DFT results

* Pb3SnTi2O9 [P4/mmm, no. 123]: MACE-MPA-0+D3(BJ) (machine-learned potential) lowest q = 0 optical phonon frequency ν_opt (minus sign if imaginary) -159.4 1/cm
* TbNiSb [F-43m, no. 216], at the lattice parameters of ScNiSb: PBE magnetic moment per atom 2.00 μB/atom
* orthorhombic SiSe2 [Ibam]: SevenNet-0+D3(BJ) (machine-learned potential) (remark: doubtful: it relaxed to a cell whose proportions differ from the given one's by over 8%) volume 26.7 Å^3/atom; vs measured: volume 28.25 Å³/atom (diffraction)
* Ba2SrTi3O9 [Pm, no. 6], +0.8% biaxial strain parallel to (001): PBE unit-cell parameter a 4.097 Å, lattice constant b 3.999 Å, unit-cell parameter c 12.07 Å, calculated density 5.458 g/cm³, average nearest-neighbor distance 2.065 Å, shortest Sr–neighbor distance in the first coordination shell 2.652 Å
* MnFe3Ni3Co [Pmm2, no. 25], at p = 9 GPa: PBEsol unit-cell parameter a 3.958 Å, lattice constant b 7.931 Å, unit-cell parameter c 5.333 Å, calculated density 9.077 g/cm³, average nearest-neighbor distance 2.366 Å, shortest Co–neighbor distance in the first coordination shell 2.375 Å
* LaBrCl2 [Pm, no. 6], [100] axis strained uniaxially by +1.5%: PBEsol elastic strain energy 0.622 meV atom⁻¹, uniaxial stress σ (positive in tension) 0.485 GPa
* InGaAl2O6 [R3, no. 146], (0001)-plane biaxial strain: +1.5%, cell clamped out of plane: PBEsol conduction-band effective mass 0.28 m_e
* hexagonal WN [P-6m2, no. 187], (11-20)-plane biaxial strain: -1.5%, cell clamped out of plane: CHGNet 0.3.0 (machine-learned potential) elastic strain energy 9.926 meV atom⁻¹, mean in-plane normal stress in the tension-positive convention -9.999 GPa
* In2PAs [Pm, no. 6], Pm site ordering, fraction of unlike pairs = 56%: HSEsol (remark: doubtful: it includes the strain energy of another functional's geometry) relative energy vs. the Pm ordering with 44% heteroatomic pairs -1.805 meV atom⁻¹
* Mg3CoGe2O8 [P2_1/c, no. 14]: PBE+U unit-cell parameter a 4.978 Å, lattice constant b 10.45 Å, unit-cell parameter c 7.843 Å, lattice parameter β (conventional cell) 129.2 degrees
* corundum-type In2O3: PBEsol volume 12.7 Å^3/atom; vs measured: volume 12.61 Å³/atom (diffraction)
* In2CO [P4/mmm, no. 123]: LDA D(E) averaged from about 0.4 eV below to about 0.4 eV above E_F 0.167 states/eV per atom
* Ca3P2As4Cl4 [P3m1]: optB88-vdW volume 24.5 Å^3/atom
* PtPdNi2Si4 [Pm, no. 6], +1% biaxial strain parallel to (010): SevenNet-0 (machine-learned potential) elastic strain energy 0.671 meV atom⁻¹, mean in-plane normal stress in the tension-positive convention 0.782 GPa
* Al2AsSb [P3m1, no. 156], [1-100] axis strained uniaxially by -1%: LDA (remark: without LO-TO splitting) highest Γ-point phonon frequency 368 1/cm
* TiVSi2 [Immm, no. 71], [001] axis strained uniaxially by +1%: PBEsol calculated bandgap 0.00 eV
* TiSnS4 [P-3m1]: LDA (remark: without LO-TO splitting) highest Γ-point phonon frequency 374 1/cm
* Ti2CN [Pmm2, no. 25], -1.2% biaxial strain parallel to (100): WC D(E) averaged from about 0.2 eV below to about 0.2 eV above E_F 0.766 states/eV per atom, average Fermi velocity 2.314 10⁵ m/s
* 2H-ZnS: Stillinger-Weber (force field) volume 19.7 Å^3/atom; vs measured: volume 19.81 Å³/atom (diffraction)
* Ag3Al5 [P4/mmm, no. 123], (001)-plane biaxial strain: +3%, cell clamped out of plane: r²SCAN average nearest-neighbor distance 2.897 Å, shortest Al–neighbor distance in the first coordination shell 2.892 Å, maximum distance from Al to its first-shell neighbors 2.948 Å
* Zn2Ga3AlO8 [R-3m], +0.75% biaxial strain in the (0001) plane: PBEsol volume 10.3 Å^3/atom
* ZnSiPAs [R3m], -3% biaxial strain in the (0001) plane: r²SCAN (remark: doubtful: it includes the strain energy of another functional's geometry) elastic strain energy 8.046 meV atom⁻¹
* GeSi7 [R3], +1.6% biaxial strain in the (0001) plane: PBEsol (remark: doubtful) D(E) averaged from about 0.2 eV below to about 0.2 eV above E_F 0.120 states/eV per atom
* defect chalcopyrite CdIn2Te4, [001] axis strained uniaxially by -0.8%: PBE hole eff. mass (directional harmonic avg.) 0.197 m_e
* Ti5C2N3 [R-3m, no. 166]: MACE-MPA-0 (machine-learned potential) volume 9.8 Å^3/atom
* Ta4InAlC2 [P-6m2, no. 187]: PBE D(E) averaged from about 0.2 eV below to about 0.2 eV above E_F 0.398 states/eV per atom
* L12 YPt3 [Pm-3m, no. 221]: PBEsol volume 16.7 Å^3/atom; vs measured: volume 16.93 Å³/atom (diffraction)
* PdAs2 [C2/c, no. 15]: LDA (remark: without LO-TO splitting) highest Γ-point phonon frequency 276 1/cm
* ScNiSn [Pnma, no. 62]: PBE magnetic moment per atom 0.00 μB/atom
* KCuZrS3 [Cmcm], +1% biaxial strain in the (100) plane: PBE (remark: doubtful) hole eff. mass (directional harmonic avg.) 0.553 m_e
* Ru6Ge2Si [P-6, no. 174], +0.5% biaxial strain parallel to (0001): PBEsol volume 13.9 Å^3/atom
* Hg2STe [P-4m2, no. 115], +1% biaxial strain parallel to (001): r²SCAN volume 30.7 Å^3/atom